Calculated properties

formula & symmetry & functional & result & expt. \\
\hline
Cu1 Na1 O1 & I4/mmm & r2SCAN+rVV10 & static relative permittivity 6.3 & - \\
Dion–Jacobson layered perovskite CsBa₂Ta₃O₁₀ & - & r2SCAN, averaged at 300 K & direction-averaged hole mass 1.97 mₑ & - \\
Pd2 Pt1 Ti1 & I4/mmm & r2SCAN meta-GGA & average volume per atom 14.9 Å3/atom & - \\
Cs1 Hg1 Si1 Te3 & P-1 & r2SCAN+rVV10 & mass per unit volume 5.62 g/cm3; cohesive energy of the solid 2.84 eV per atom & - \\
Ag2 Cu1 Ta1 Te4 & P-42m & r2SCAN+rVV10 & ΔHf -0.25 eV per atom & - \\
Ba3 Ge3 Sr2 & I4cm & r2SCAN meta-GGA & net magnetic moment μ 0.00 μ_B/atom & - \\
Ag1 Nb1 O3 & Pmc2₁ & r2SCAN meta-GGA & average volume per atom 12.3 Å3/atom & Ag1 Nb1 O3 (Pbcm): volume 12.15 Å³/atom (292 K, diffraction) \\
Hg2 Mg3 & P4/mbm & r2SCAN meta-GGA & net magnetic moment μ 0.00 μ_B/atom & - \\
AgHg3 & Pm-3m & r2SCAN meta-GGA & net magnetic moment μ 0.00 μ_B/atom & - \\
Br1 I1 Tl2 & P4/mmm & r2SCAN+rVV10 & mh* along the heaviest direction 0.55 mₑ; VB1–VB2 splitting at the VBM 0.49 eV; minimum energy separation to the next conduction band for states near the CBM 0.02 eV; smallest separation ΔE_min to the next band for near-edge hole states 0.06 eV; mean effective mass m* of the heavier charge carrier 0.53 mₑ & - \\
Cu1 P3 Sr2 Zn2 & P6₃/mmc & r2SCAN meta-GGA & average volume per atom 20.6 Å3/atom & - \\
Cl1 F1 H1 Rb1 & R3m & r2SCAN meta-GGA & ΔHf -1.92 eV per atom & - \\
Au1 Sr1 & Cmcm & anisotropic Eliashberg theory in PBEsol & Tc (aniso. Eliashberg) 0.0 K & - \\
Cs1 S2 Se1 Tl1 & Cc & r2SCAN+rVV10 & pressure dependence of the mean index of refraction d⟨n⟩/dP 88.27 10⁻³ per GPa; stress-optical constant C_max 100.75 per TPa; maximum acousto-optical figure of merit n⁶p²/(ρv³) for longitudinal sound waves 470.8 10⁻¹⁵ s³/kg; largest Brillouin scattering figure of merit n⁷p²/ρv 3816.9 10⁻⁹ m² s/kg & - \\
Cr1 Ho2 O6 & P2₁/m & r2SCAN, quasi-harmonic to first order & mean linear thermal expansion coefficient at 300 K from r2SCAN 6.9 ppm/°C; average linear thermal expansion coefficient from 300 to 1000 K calculated with r2SCAN 8.0 ppm/°C; r2SCAN Grüneisen parameter γ at 300 K 0.60; isochoric temperature derivative of pressure at 300 K from r2SCAN 1.41 MPa/K & - \\
Al4 C4 Zr1 & P-3m1 & DFT (PBEsol) & isochoric thermal pressure coefficient γV at 300 K calculated with PBEsol 3.23 MPa/K & - \\
Lu2 Pt1 Si1 & Fm-3m & r2SCAN meta-GGA & mass per unit volume 11.83 g/cm3; energy relative to competing phases 206 meV per atom; cohesive energy of the solid 5.66 eV per atom; electronic DOS g(EF) 0.33 per eV per atom & - \\
Ba1 F8 Y2 & C2/m & r2SCAN meta-GGA & average volume per atom 14.0 Å3/atom & - \\
rock-salt MnO & Fm-3m & r2SCAN+U & min ω_opt(Γ) over both magnetic orders 256 cm⁻¹; Γ-point spin-phonon shift 17 cm⁻¹ & - \\
PdTa2Se6 & C2/m & r2SCAN+rVV10 & mass per unit volume 7.79 g/cm3; energy relative to competing phases -14 meV per atom; cohesive energy of the solid 4.93 eV per atom; electronic DOS g(EF) 0.14 per eV per atom & - \\
Cu3 Pd1 Zn4 & Im-3m & r2SCAN meta-GGA & mass per unit volume 8.97 g/cm3; energy relative to competing phases 17 meV per atom; cohesive energy of the solid 2.92 eV per atom; electronic DOS g(EF) 0.28 per eV per atom & - \\
Cd1 H3 Rh1 & Pm-3m & r2SCAN meta-GGA & mass per unit volume 8.19 g/cm3; cohesive energy of the solid 2.71 eV per atom; electronic DOS g(EF) 0.125 per eV per atom & - \\
Ba1 Cd1 Ge1 & P-6m2 & r2SCAN+rVV10 & average volume per atom 30.2 Å3/atom & Ba1 Cd1 Ge1 (P63/mmc): volume 29.99 Å³/atom (diffraction) \\
c-Na₃PSe₄ & - & r2SCAN meta-GGA & net magnetic moment μ 0.00 μ_B/atom & - \\